DFT results

Crystal  Space group  System  Method  Remark  Result  observed
Nb6AsP5  Imm2  (010)-oriented surface, 10.0 Å thick film  GGA-PBE  -  density of states within about 0.2 eV of the Fermi energy 0.563 states/eV per atom  -
AlInNSb  P3m1  neutral missing N atom, 36-atom supercell, elemental reference states  r2SCAN meta-GGA  -  energy of formation 0.59 eV  -
NbTiZrN3  P3m1  -  GGA-PBEsol  -  heat of formation -1.66 eV/atom  -
Ga6P3As2Sb  P3m1  Fe substituting for Ga (next to 3 As and 1 P), 16.7% Fe  GGA-PBE  doubtful: the moment doesn't fit the electron count, so bands are partly filled on this k-mesh  calculated energy of the lowest unoccupied state relative to the highest occupied state 0.000 eV  -
orthorhombic-I hafnium oxide  -  (001)-oriented surface, 5.0 Å thick film  SevenNet-0 (machine-learned potential)  -  surface energy 1.35 J m-2  -
cotunnite-type zirconia  Pnma  -  GGA-PBEsol  -  heat of formation -3.48 eV/atom  ZrO2 (monoclinic, P21/c): formation enthalpy = -263.1 kcal/mol (298 K)
NiCoPd  P3m1  (11-20) surface, 6.6 Å film  GGA-PBE  -  density of states within about 0.2 eV of the Fermi energy 1.193 states/eV per atom; near-E_F spin polarization -70.07 %; highest spin moment of any atom 2.065 μ_B  -
ordered InP0.5Sb0.5  -  slab model of the (11-20) surface, film thickness ~9 Å, {110}-oriented with respect to the parent cubic axes, As in place of the outermost Sb  HSE06 hybrid DFT  -  calculated energy band gap 1.40 eV  -
VLaLiO4  P4/nmm  (100)-oriented surface, 5.7 Å thick film  r2SCAN meta-GGA  doubtful: it includes the strain energy of another functional's geometry  surface energy 1.04 J m-2  -
InN (indium nitride)  -  (10-10)-oriented surface, 9.3 Å thick film  HSE06 hybrid DFT  -  ionization potential (IP) 5.63 eV  -
ordered Al0.5InGa0.5O3  R3  -  GGA-PBE  -  average volume per atom 11.0 A^3/atom  -
AgTaO3 (silver tantalate)  R-3c  neutral Ta-on-Ag antisite defect, 30-atom supercell, elemental reference states  GGA-PBE  -  energy of formation 0.45 eV  -
ordered In0.2Ga0.6Al0.2P0.8As0.2  Cm  -  GFN1-xTB (tight binding)  -  average volume per atom 22.8 A^3/atom  -
2H-germanium  -  (10-11)-oriented surface, 10.9 Å thick hydrogen-passivated film  GGA-PBE  -  excess energy per unit surface area vs. the bulk and free H2 molecules 0.390 J m-2  -
rock salt zirconium nitride  -  -  PW91  -  density of states within about 0.4 eV of the Fermi energy 0.337 states/eV per atom  -
CsBiF6 (cesium hexafluorobismuthate)  R-3  -  GGA-PBEsol  -  average volume per atom 19.0 A^3/atom  volume = 18.78 Å³/atom (diffraction)